{"compound": "tetragonal GeNi2SiZr2", "space_group": "P4mm, No. 99", "method": "r2SCAN-L", "average DOS within approximately ±0.2 eV of the Fermi level [states/eV per atom]": 0.539}
{"compound": "tetragonal MoSnW", "space_group": "I4/mmm, No. 139", "system": "under 1.5 GPa", "method": "r²SCAN", "average DOS within approximately ±0.2 eV of the Fermi level [states/eV per atom]": 0.286}
{"compound": "Li2SnN2", "space_group": "P-3m1", "method": "PBEsol", "remark": "without LO-TO splitting", "highest-frequency Γ mode without LO–TO splitting [cm-1]": 573}
{"compound": "Ti4W5", "space_group": "P-3m1", "method": "HSE06", "remark": "without LO-TO splitting", "highest-frequency Γ mode without LO–TO splitting [cm-1]": 260}
{"compound": "P2Se", "space_group": "P21/m", "system": "+0.75% biaxial strain in the (001) plane", "method": "revM11", "calculated band gap [eV]": 4.3}
{"compound": "tetragonal AlP (aluminum monophosphide)", "space_group": "P42/mnm, No. 136", "method": "PBEsol", "total energy per atom referenced to the zinc-blende (B3) structure [meV/atom]": 70.70}
{"compound": "orthorhombic Ba2Cd3Ge4Zn", "space_group": "C222, No. 21", "system": "at the lattice parameters of Ba2MgCd3Ge4", "method": "r²SCAN", "frequency of the lowest Γ-point optical mode (negative values denote imaginary frequencies) [cm-1]": 36.47}
{"compound": "rhombohedral CdHgSSe", "space_group": "R3m, No. 160", "method": "r²SCAN", "remark": "without LO-TO splitting", "highest-frequency Γ mode without LO–TO splitting [cm-1]": 256}
{"compound": "tetragonal CaGe2Ru2", "space_group": "I4/mmm, No. 139", "method": "LAK", "E_f [eV per atom]": -0.6}
{"compound": "tetragonal InTi2W", "space_group": "P4/mmm, No. 123", "method": "PBEsol", "remark": "without LO-TO splitting", "highest-frequency Γ mode without LO–TO splitting [cm-1]": 285}
{"compound": "cubic SnSr2", "space_group": "Fm-3m, No. 225", "system": "under 4 GPa", "method": "r²SCAN", "V/N [Å^3/atom]": 38, "lab value": "SnSr2 (Pnma) at ambient pressure: volume = 37.94 Å³/atom (diffraction)"}
{"compound": "tetragonal AgCl4Li3", "space_group": "I-42m, No. 121", "method": "HISS", "V/N [Å^3/atom]": 22}
{"compound": "rhombohedral SrSnO3 (strontium tin oxide)", "space_group": "R-3, No. 148", "method": "r²SCAN", "V/N [Å^3/atom]": 15, "lab value": "SrSnO3 (Pnma): volume = 13.07 Å³/atom (diffraction)"}
{"compound": "rhombohedral Ca2Ga3Ru", "space_group": "R-3m, No. 166", "method": "PBEsol+DMFT", "largest persistent d-electron local moment in the paramagnet [μ_B]": 0.157, "largest instantaneous d-shell magnetic moment [μ_B]": 1.439, "quasi-particle mass in units of the bare band mass": 1.103}
{"compound": "orthorhombic Br2CaClK", "space_group": "Cmcm, No. 63", "method": "PBEsol", "E_f [eV per atom]": -2.2}
{"compound": "pyrite-type silicon(IV) oxide", "system": "under 6 GPa", "method": "PBE0", "calculated band gap [eV]": 7.7, "lab value": "SiO2 (phase not stated) at ambient pressure: band gap = 9.0 eV (indirect)"}